Simulation summary

Crystal, Space group, System, Theory, Remark, Result, expt.
CGT, -, "2D sheet, -1.2% biaxial strain in its plane", LDA, -, VBM depth below vacuum 4.94 eV, -
VSrOF4, Fdd2, -, PBE+U, -, maximum spin magnetic moment on a single atom 1.070 Bohr magnetons, -
TaGaCGe, P3m1, at 1.5 GPa, PBE+rVV10L, -, density of states within about 0.2 eV of the Fermi energy 0.380 states/eV per atom, -
Hf2VRu3Si3, Amm2, -, SevenNet-0 (machine-learned potential), -, G_VRH 45.91 GPa; polycrystalline Young's modulus (Hill) 127.9 GPa, -
CdI2-type titanium ditelluride, -, -0.8% biaxial strain in the (0001) plane, rev-vdW-DF2, -, frequency of the lowest Γ-point optical mode (negative values denote imaginary frequencies) 99.19 cm-1, -
SnGeSi2O8, C2, +2.4% biaxial strain in the (100) plane, MACE-MPA-0 (machine-learned potential), -, V/N 17.4 Å³/atom, -
indium gallium nitride (InGaN2), P4/mmm, -, MACE-MPA-0 (machine-learned potential), -, elastic tensor component C44 130.9 GPa, -
LiCO2, P21/c, -, LDA, -, V/N 8.7 Å³/atom, -
intermetallic Mn3FeNi12, P4/mmm, +4.5% biaxial strain in the (001) plane, RPBE, -, calculated bandgap energy 0.00 eV, -
HfMoS4, Pm, +1% biaxial strain in the (001) plane, PBE+D3(BJ), -, density of states within about 0.2 eV of the Fermi energy 0.560 states/eV per atom; elastic strain energy 2.381 meV per atom; half-trace of the in-plane stress tensor (compression negative) 2.135 GPa, -
LaSi2NbO8, I-4m2, -, PBEsol, doubtful, hole conductivity effective mass (directional harmonic mean) 1.351 m_e, -
iron nickel boride (FeNiB), Ima2, -2.4% uniaxial strain along [010], PBEsol, -, lattice parameter a 4.213 angstrom; length of lattice vector b 4.868 angstrom; c lattice constant 5.000 angstrom; D_calc 8.118 g/cm3; ⟨d_NN⟩ 2.110 angstrom; shortest center-to-vertex distance in the Fe coordination polyhedron 2.106 angstrom, -
indium(III) nitride, -, -, CHGNet 0.3.0 (machine-learned potential), -, "elastic tensor component C44 22.55 GPa; Poisson's ratio (Voigt–Reuss–Hill average) 0.357; Vickers hardness H_V from an empirical formula 4.482 GPa; speed of sound (longitudinal, polycrystalline) 4.481 km s⁻¹; speed of sound (shear waves, polycrystal) 2.113 km s⁻¹; Θ_D (elastic) 280.4 K", "Knoop hardness = 1140 kgf/mm², or 11.18 GPa (wurtzite), Debye temperature = 660 K (calorimetric, fit over narrow temperature range, heat capacity Debye fit); InN (P63mc): C44 = 55 GPa (film, grazing-incidence inelastic x-ray scattering)"
scandium(III) chloride, R-3, +1.5% biaxial strain in the (0001) plane, PET-OMat-S+D3(BJ) (machine-learned potential), without LO-TO splitting, ω_max(Γ) 341 cm-1, -
PdTe2, P-3m1, -1% uniaxial strain along [1-100], PBEsol, -, calculated bandgap energy 0.00 eV, "unstrained PdTe2 (P-3m1): band gap = 0 eV (a metal, no gap)"
copper, -, -, PBE, -, V/N 11.8 Å³/atom, volume = 11.81 Å³/atom (diffraction)